Computed values

GaBNP (space group P3m1), +3% biaxial strain in the (0001) plane, other dimensions held by DFT (PBE) -> hole effective mass (harmonic mean over directions) 0.373 mₑ
In₃Lu (space group Pm3̄m) by PET-OMAD-S (machine-learned potential) -> Hill shear modulus 19.61 GPa, Young's modulus (Voigt–Reuss–Hill average) 53.29 GPa, elastic modulus C11 80.60 GPa, elastic modulus C12 53.88 GPa, elastic modulus C44 25.37 GPa, Hill-averaged Poisson ratio 0.358
gallium phosphide by DFT (PBEsol) -> V/N 20 Å³/atom; vs measured: volume 20.24 Å³/atom (diffraction)
ordered Mg₀.₅Zn₀.₅O (space group R3̄m) by DFT (PBEsol) -> calculated lowest direct band-gap energy E_dir 2.928 eV; vs measured: Mg0.5Zn0.5O (alloy, P63mc): band gap 4.5 eV (film)
YAg2 (space group I4/mmm), on the lattice of ScAg2 by DFT (PBE) (remark: without LO-TO splitting) -> highest-frequency Γ mode without LO–TO splitting 204 cm-1
AlCuAg (space group P3m1) by PET-OMat-S (machine-learned potential) -> bulk modulus B 107 GPa
TiHfCN (space group P4/mmm) by SevenNet-0 (machine-learned potential) (remark: without LO-TO splitting) -> highest-frequency Γ mode without LO–TO splitting 602 cm-1
LaRbS₂ (space group R3̄m) by DFT (PBEsol) (remark: without LO-TO splitting) -> highest-frequency Γ mode without LO–TO splitting 238 cm-1
zinc silicon nitride (space group R3m), +1.5% biaxial strain in the (0001) plane by PBE+D3(BJ) -> electron effective mass m* 0.21 mₑ
AlB2-type niobium diboride by DFT (PBEsol) -> resistivity ρ at 300 K 9 uOhm cm; vs measured: resistivity 12 μΩ cm (C32, hexagonal)
CuMo₃ (space group Pm3̄m) by EAM (force field) -> V/N 16 Å³/atom
cubic BaF2 (space group Fm-3m) by PET-OMAD-S+D3(BJ) (machine-learned potential) -> V/N 19 Å³/atom; vs measured: volume 19.86 Å³/atom (diffraction)